{"compound": "Sr2PbO4", "space_group": "P21/m", "method": "DFT-r2SCAN", "volume [A^3/atom]": 18.7, "expt.": "Sr2PbO4 (Pbam): volume 15.47 Å³/atom (diffraction)"}
{"compound": "InGa₂As₂Sb", "space_group": "Cm", "method": "SG4", "volume [A^3/atom]": 26.4}
{"compound": "gamma′-NbCo₃", "method": "DFT-HSE06", "volume [A^3/atom]": 11.5}
{"compound": "barium strontium oxide Ba₃SrO₄", "space_group": "Cmmm", "method": "HISS", "volume [A^3/atom]": 20.0}
{"compound": "magnesium mercury manganese telluride MgHg₂MnTe₄", "space_group": "P4̄m2", "method": "HISS", "remark": "not the ground state", "volume [A^3/atom]": 33.9}
{"compound": "MgZn₅S₄Se₂", "space_group": "P3m1", "system": "+1% biaxial strain in the (0001) plane", "method": "PBEsol+D3(BJ)", "volume [A^3/atom]": 20.4}
{"compound": "rhodium palladium nickel germanide RhPdNi₂Ge₂", "space_group": "P4mm", "method": "DFT-r2SCAN", "volume [A^3/atom]": 13.2}
{"compound": "Pt4Pb", "space_group": "I4/m", "method": "vdW-DF-cx", "volume [A^3/atom]": 16.9}
{"compound": "calcium gold germanide CaAuGe", "space_group": "P6₃/mmc", "method": "MACE-MPA-0 (machine-learned potential)", "volume [A^3/atom]": 22.3, "expt.": "CaAuGe (Pnma): volume 20.76 Å³/atom (diffraction)"}
{"compound": "Hf-Pt-Ni-Al compound HfPtNiAl", "space_group": "F4̄3m", "method": "DFT-r2SCAN", "volume [A^3/atom]": 15.3}
{"compound": "rock-salt TiC", "system": "-1.5% uniaxial strain along [001]", "method": "HSE03", "volume [A^3/atom]": 9.9, "expt.": "unstrained TiC (Fm-3m): volume 10.13 Å³/atom (diffraction)"}
{"compound": "Zn₄SSeTe₂", "space_group": "I4̄2m", "method": "AM05", "volume [A^3/atom]": 24.4}